Simulation summary

orthorhombic BaAg2HfSe4 (No. 23) was studied in HSE06, where its calculated direct gap Eg,dir equals 2.052 eV.

orthorhombic Ca2CdAsBi (No. 36) was studied in LDA, where its calculated direct gap Eg,dir equals 0.418 eV.

Experiment gives SiO2 (P42/mnm) an optical gap of 8.75 eV (single crystal, 290 K, optical absorption threshold). alpha-quartz SiO2 was studied in HSE06@PBE, where its calculated direct gap Eg,dir equals 8.091 eV.

Within HSE06+D3, monoclinic PdP2S6 (No. 5) is found to have a calculated direct gap Eg,dir of 1.615 eV and a hole eff. mass (directional harmonic avg.) of 0.811 mₑ.

Within HSE06+D3, a sheet of rhombohedral LaH2Cl (No. 166) (3 layers thick) is found to have a calculated direct gap Eg,dir of 3.543 eV.

orthorhombic ScIn2N3 (No. 71) was studied in r2SCAN+rVV10+SOC, where its calculated direct gap Eg,dir equals 1.812 eV.

the (010) orthorhombic Ga2Al3P3Sb2 surface (No. 44) (thickness t = 10.1 Å) was studied in PBEsol, where its calculated direct gap Eg,dir equals 0.693 eV.

the (100) tetragonal RaBe2P2 surface (No. 139) (thickness t = 5.6 Å) was studied in HISS, where its calculated direct gap Eg,dir equals 0.855 eV.

Within LDA, the (010) surface of MgCdS2 (Cm) (8.1 Å film) is found to have a calculated direct gap Eg,dir of 2.458 eV.

Within LDA, a sheet of orthorhombic MoSTe (No. 44) (1-layer) is found to have a calculated direct gap Eg,dir of 1.202 eV.

Within HISS, a sheet of rhombohedral MgSnGe2O6 (No. 146) (1-layer) is found to have a calculated direct gap Eg,dir of 5.552 eV.

the (010) orthorhombic CaPb2Te3 surface (No. 71) (thickness t = 16.0 Å) was studied in HSE06, where its calculated direct gap Eg,dir equals 1.852 eV.